First-principles data

According to r2SCAN+rVV10, InPb₅Cs₆Br₁₈ in P1̄ has a V/N of 38.9 Å^3/atom.
According to r2SCAN+rVV10, Mg2RhGa in Fm-3m has a ΔH_f of -0.31 eV per atom.
According to r2SCAN+D4, ZrSb3 in Pmc21 has an incompressibility of 60 GPa.
At the r2SCAN level, a (201)-oriented CaK₃HP₂O₈ surface in C2/m shows a surface energy of 0.54 J/m².
According to r2SCAN, ErPrS₃ in P2₁/m has a V/N of 23.2 Å^3/atom.
At the HSE06 level, K3Cu3W2S7 in P21 shows a theoretical energy gap of 0.63 eV.
At the r2SCAN level, a (202̄1)-oriented MnZrGe surface in P6̄2m shows a surface energy of 1.84 J/m².
At the HSE06 level, Al₃CuO₆ in R3 shows a theoretical energy gap of 2.58 eV.
At the r2SCAN+D4 level, Ge₃I₄Br₂ in P2₁/c shows a magnetic moment per atom of 0.00 Bohr magnetons per atom.
According to r2SCAN, a (0001)-oriented Pa₂CsP₃ surface in P3̄m1 (alternative termination) has a surface energy of 0.77 J/m².
At the r2SCAN level, Ti₄MgC₂N₃ in Immm shows a density of 4.75 g/cm3, an E_hull (compound itself excluded from the hull) of 9 meV per atom and a D(E_F) of 0.16 per eV per atom.
Experimentally, GdTaO4 (C2/c) has a saturation moment per atom of 1.147 μB (powder, saturating magnetisation at 2 K and 9 T). According to r2SCAN+rVV10, GdTaO4 in P2/c has a magnetic moment per atom of 0.00 Bohr magnetons per atom.